Computed values

Calculations on a neutral In monovacancy (VIn) in InZnLa2 (space group P4/mmm) (periodic cell with 32 atoms) with vdW-DF3-opt1 yield a density of states within about 0.4 eV of the Fermi energy of 0.955 states/eV per atom.
With LDA, we obtain for tetragonal SRO (space group I4/mcm) a density of states within about 0.4 eV of the Fermi energy of 0.666 states/eV per atom, a spin polarization ratio near the Fermi energy of -9.38 % and a highest spin magnetic moment among all atomic sites of 0.942 μ_B. When SrRuO3 (Pnma) is measured, the ordered moment is 1.4 μB (for Ru, at a low temperature, by neutron diffraction, on a powder).
With PBEsol, we obtain for Ga substituting for Si (site 4 of 5) in MoSi5C6 (space group P3m1) (1 in 20) a density of states within about 0.4 eV of the Fermi energy of 0.210 states/eV per atom.
With SG4, we obtain for Cu3SbTe3Se (space group Cm) a density of states within about 0.4 eV of the Fermi energy of 0.404 states/eV per atom.
Calculations on Sr3Ca5 (space group Cmmm) with PBEsol yield a density of states within about 0.4 eV of the Fermi energy of 1.274 states/eV per atom, a Hill-averaged shear modulus G_H of 7.40 GPa, a Young's modulus E in the Hill approximation of 19.13 GPa and a Poisson's ratio (Voigt–Reuss–Hill average) of 0.292.
Calculations on a Sn dopant on a Ga site (SnGa) (site 2 of 3) in Ga8RuZr2 (space group P4/mmm) (1-in-32 replacement) with r2SCAN+SOC yield a density of states within about 0.4 eV of the Fermi energy of 0.358 states/eV per atom.
Calculations on an In dopant on a Zn site (InZn) (site 3 of 3) in ordered Mg0.25Zn0.75Cu (space group P4/mmm) (1-in-12 replacement) with PBEsol yield a density of states within about 0.4 eV of the Fermi energy of 0.256 states/eV per atom.
Calculations on a neutral Au monovacancy (VAu) (8-fold site) in SnGa2Au5La (space group P4/mmm) (periodic cell with 36 atoms) with LDA yield a density of states within about 0.4 eV of the Fermi energy of 0.407 states/eV per atom.
With HSE12s, we obtain for Zr6B2CS3 (space group P-1) a density of states within about 0.4 eV of the Fermi energy of 0.267 states/eV per atom.
With PBEsol, we obtain for a neutral Zr vacancy (site 2 of 3) in Hf3Zr5N8 (space group P-1) (32-atom cell) a density of states within about 0.4 eV of the Fermi energy of 0.281 states/eV per atom.
With PBEsol+SOC, we obtain for In2Zn2Sc2YLa (space group P-4m2) a density of states within about 0.4 eV of the Fermi energy of 0.821 states/eV per atom.
With r2SCAN+SOC, we obtain for Al2Cu3Y (space group Cmcm) a density of states within about 0.4 eV of the Fermi energy of 0.386 states/eV per atom.
Calculations on YLaSeS (space group R3m) with r2SCAN yield a density of states within about 0.4 eV of the Fermi energy of 0.439 states/eV per atom.
With SCAN, we obtain for substitutional Lu (LuCr) (14-fold site) in A15 chromium metal (12.5% Lu substitution) a density of states within about 0.4 eV of the Fermi energy of 1.046 states/eV per atom.
With r2SCAN, we obtain for a neutral Pb monovacancy (VPb) (4-fold site) in BiPb3Pt (space group P4_2/mnm) (periodic cell with 40 atoms) a density of states within about 0.4 eV of the Fermi energy of 0.431 states/eV per atom.
With r2SCAN, we obtain for CoRu3NbTi3 (space group Amm2) a density of states within about 0.4 eV of the Fermi energy of 0.454 states/eV per atom, a spin polarization ratio near the Fermi energy of 32.45 % and a highest spin magnetic moment among all atomic sites of 1.624 μ_B.
Calculations on Al2Fe3Ge (space group P6_3/mmc) with r2SCAN yield a density of states within about 0.4 eV of the Fermi energy of 0.471 states/eV per atom, a spin polarization ratio near the Fermi energy of -15.55 % and a highest spin magnetic moment among all atomic sites of 2.099 μ_B.
With r2SCAN, we obtain for a K dopant on a Ce site (KCe) in Al3Ni2Ce (space group P6/mmm) (1-in-6 replacement) a density of states within about 0.4 eV of the Fermi energy of 1.222 states/eV per atom.
Calculations on ordered PtS0.25Se1.25Te0.5 (space group P1) with r2SCAN yield a density of states within about 0.4 eV of the Fermi energy of 0.265 states/eV per atom.
With PBEsol, we obtain for a neutral P-on-Al antisite (PAl) (6-fold site) in Al5Ba5P (space group P-6m2) (periodic cell with 44 atoms) a density of states within about 0.4 eV of the Fermi energy of 0.458 states/eV per atom.
Calculations on a Si dopant on a Se site (SiSe) (site 3 of 4) in 6R-tantalum diselenide (1-in-16 replacement) with rVV10 yield a density of states within about 0.4 eV of the Fermi energy of 0.506 states/eV per atom.
With PBEsol, we obtain for V3Mg2O8 (space group C2/m) a density of states within about 0.4 eV of the Fermi energy of 0.368 states/eV per atom, a spin polarization ratio near the Fermi energy of 48.86 % and a highest spin magnetic moment among all atomic sites of 0.677 μ_B.
Calculations on an Al dopant on a Sn site (AlSn) (site 1 of 3) in ordered Sn0.3Ge0.6Si0.1 (space group Cm) (1-in-9 replacement) with HSE06 yield a density of states within about 0.4 eV of the Fermi energy of 0.139 states/eV per atom.
Calculations on a neutral Sn monovacancy (VSn) (site 2 of 4) in Sn4Si4CGe7 (space group Pm) (periodic cell with 32 atoms) with PBEsol yield a density of states within about 0.4 eV of the Fermi energy of 0.220 states/eV per atom.